Simulation summary

| Crystal | Symmetry | System | Theory | Remark | Result | expt. |
|---|---|---|---|---|---|---|
| rhombohedral PbHgO2 | R-3m | lattice fixed to that of BaHgO2 | LDA | - | theoretical minimum direct band gap 2.007 eV | - |
| cubic boron monoarsenide | - | at p = 3 GPa | PBE+D3(BJ) | - | electron band mass 0.29 mₑ | - |
| beta-lead difluoride | - | - | optB88-vdW | - | V/N 18.2 Å³ per atom | volume = 17.38 Å³/atom (diffraction) |
| hcp elemental magnesium | - | at p = 2 GPa | PBEsol | - | ΔV/V -4.755 % | - |
| niobium indium carbide MAX phase | P6_3/mmc | - | rev-vdW-DF2 | - | density of states within about 0.2 eV of the Fermi energy 0.440 states/eV per atom | - |
| tetragonal RhPtCuAl3 | P4mm | - | PET-OMat-S (machine-learned potential) | doubtful: the cell is unstable against strain in DFT | G_Hill 38.07 GPa; Young's modulus (Voigt–Reuss–Hill average) 105.7 GPa; elastic tensor component C11 168.2 GPa; elastic tensor component C12 158.2 GPa; elastic tensor component C13 141.3 GPa; elastic tensor component C33 194.2 GPa | - |
| NaCl-type scandium monosulphide | - | - | PET-OMAD-S (machine-learned potential) | - | B0 105 GPa | - |
| rhombohedral cadmium germanium nitride | R-3m | - | PBEsol | - | B0 189 GPa | - |
| zinc-blende ZnSe | F-43m | (110) plane strained biaxially by +3%, remaining dimensions unchanged | LDA | - | ΔE vs. the undeformed cell 18.17 meV atom⁻¹; average of the two in-plane principal stresses (tension taken as positive) 4.144 GPa | - |
| Heusler ScPd2Sn | Fm-3m | - | revTPSS | - | density of states within about 0.2 eV of the Fermi energy 0.466 states/eV per atom; mean carrier speed at the Fermi energy 5.055 10⁵ m/s | - |
| antifluorite Rb2Se | Fm-3m | +1.5% biaxial strain in the (001) plane, other dimensions held | MS2 | - | theoretical minimum direct band gap 2.450 eV | - |
| Nowotny–Juza lithium zinc nitride | - | - | PET-OMAD-S+D3(BJ) (machine-learned potential) | - | lattice thermal conductivity (κxx + κyy + κzz)/3 at 300 K 18.67 W/m-K; isotropic average of the lattice thermal conductivity tensor at 300 K in the absence of isotopic disorder 22.96 W/m-K | - |